Calculated properties

| crystal | space group | system | measured | method | remark | result |
|---|---|---|---|---|---|---|
| B1 KCl | - | - | a = 6.29 Å (300 K), density 2 g/cm³ (sylvite, specific gravity) | DFT (PBEsol) | - | a-axis length 6.230 Å; mass per unit volume 2.048 g/cm³; nearest-neighbor distance averaged over all atoms 3.115 Å |
| TlI | - | sheet | - | rev-vdW-DF2 | without LO-TO splitting | ω_max(Γ) 85 cm⁻¹ |
| Ba₃ZrHf₂O₉ | P4/mmm | +3% [001] uniaxial strain, lateral dimensions fixed | - | DFT-LDA | doubtful | hole effective mass mh* harmonically averaged over directions 1.232 m_0 |
| fluorite-type MgF₂ | - | - | MgF2 (P42/mnm): band gap 12.4 eV (reflectance) | PBE+D4 | doubtful: the cell isn't fully relaxed | calculated Eg 6.1 eV |
| Ti₄TaGa₄Al | C2/m | under uniaxial strain of +2% in the [001] direction | - | DFT (PBE) | - | V/N 16 Å^3/atom |
| In₃GaP₄ | Amm2 | - | - | DFT (PBEsol) | - | transverse sound velocity vt of the polycrystalline aggregate 2.770 km s⁻¹; elastic Debye temperature θD 318.5 K |
| CsCl-type RhIn | Pm3̄m | - | a = 3.2 Å (CsCl type (B2)) | r2SCAN meta-GGA | - | mass per unit volume 10.94 g/cm³; nearest-neighbor distance averaged over all atoms 2.779 Å; a-axis length 3.209 Å; ⟨dNN⟩ (In site, 8-fold coordination) 2.779 Å |
| L11 NiCu | R-3m | - | - | r2SCAN meta-GGA | - | density of states N(E) averaged over approximately EF ± 0.2 eV 0.806 states/eV per atom; average electron speed at the Fermi level 3.683 10⁵ m/s |
| AlHf2NbO8 | I-4 | - | - | DFT (PBEsol) | - | V/N 10 Å^3/atom |
| CsCl-type PdMg | - | - | - | MACE-MPA-0 (machine-learned potential) | - | longitudinal wave velocity of the polycrystalline aggregate 4.431 km s⁻¹; transverse sound velocity vt of the polycrystalline aggregate 2.239 km s⁻¹; elastic Debye temperature θD 296.2 K |
| Al₃NP₂ | P3m1 | - | - | DFT (PBE) | - | formation energy from the elements -0.6 eV per atom |
| AgCu₂Al₃ | Fmm2 | +1.6% biaxial strain parallel to (001) | - | DFT (PBEsol) | - | density of states N(E) averaged over approximately EF ± 0.2 eV 0.306 states/eV per atom; E_strained − E_unstrained 3.605 meV per atom; ⟨σ∥⟩ (tension positive) 2.384 GPa |